DFT results

[DFT-r2SCAN] Pd4S (space group P-421c), +1% uniaxial strain along [110]: density of electronic states g(E) within roughly 0.2 eV on either side of the Fermi level = 0.504 states/eV per atom, strain energy per atom = 0.541 meV per atom, σ_uniaxial (tensile > 0) = 1.151 GPa
[rVV10] Mg3Zr2 (space group R-3m), +2% biaxial strain in the (0001) plane: density of electronic states g(E) within roughly 0.2 eV on either side of the Fermi level = 0.710 states/eV per atom, strain energy per atom = 6.611 meV per atom, average in-plane stress (tensile positive) = 2.284 GPa
[BLYP+D3] Cs2PoI6 (space group I4/m, no. 87), +1.5% biaxial strain in the (001) plane: volume = 51.0 Å^3/atom [observed: unstrained Cs2PoI6 (Fm-3m): volume = 45.52 Å³/atom (diffraction)]
[PET-OMat-S (machine-learned potential)] GaCdAsSe (space group R3m, no. 160): bulk modulus = 49 GPa
[DFT-r2SCAN] monoclinic NiP2, -1.5% biaxial strain in the (010) plane: lowest zone-centre optic mode frequency (negative when imaginary) = 118.8 cm-1, lattice thermal conductivity at 300 K, averaged over x, y and z = 44.59 W m-1 K-1, isotropic average of the lattice thermal conductivity tensor at 300 K in the absence of isotopic disorder = 46.53 W m-1 K-1
[DFT-HSE06] Ga4InN4Sb (space group Cm, no. 8): calculated bandgap energy = 0.00 eV
[DFT-r2SCAN] Li4HF3 (space group Pm-3m, no. 221), +1.5% shear strain between [110] and [001]: calculated min. direct gap = 7.868 eV
[rev-vdW-DF2] In2SeI4 (space group I4/mmm, no. 139) (remark: without LO-TO splitting): highest-frequency Γ mode without LO–TO splitting = 140 cm-1
[DFT-HSE06] Pt3Mo (space group I4/mmm, no. 139): lowest zone-centre optic mode frequency (negative when imaginary) = 122.5 cm-1
[DFT-r2SCAN] Cd3Zn2S4Se (space group R3m), -1.5% uniaxial strain along [11-20], other dimensions held (remark: without LO-TO splitting): highest-frequency Γ mode without LO–TO splitting = 339 cm-1
[PET-OMat-S (machine-learned potential)] Ti2Y2GeSi (space group P4mm, no. 99): bulk modulus = 83 GPa
[DFT-PBEsol] VHf2CN2 (space group Imm2, no. 44) (remark: not the ground state; doubtful): volume = 10.8 Å^3/atom
[DFT-HSE06] ZnAg2GeTe4 (space group I-4, no. 82): calculated bandgap energy = 0.92 eV
[DFT-HSE06] HfNb8 (space group I4/mmm, no. 139): calculated bandgap energy = 0.00 eV
[DFT-r2SCAN] AlInSc4 (space group P-6m2, no. 187): density of electronic states g(E) within roughly 0.2 eV on either side of the Fermi level = 1.266 states/eV per atom, isotropically averaged Drude plasma energy = 3.036 eV, basal-plane Drude plasma energy ħω_p = 2.649 eV, free-carrier plasma energy in the c direction = 3.690 eV, direction-averaged ρλ = 13.87 10⁻¹⁶ Ω m², basal-plane resistivity scaling figure of merit (ρ_0λ) = 18.95 10⁻¹⁶ Ω m²
[PET-OMAD-S+D3(BJ) (machine-learned potential)] Bi4MgO8 (space group P-1, no. 2), +2% biaxial strain in the (001) plane, other dimensions held: strain energy per atom = 8.324 meV per atom, average in-plane stress (tensile positive) = 4.309 GPa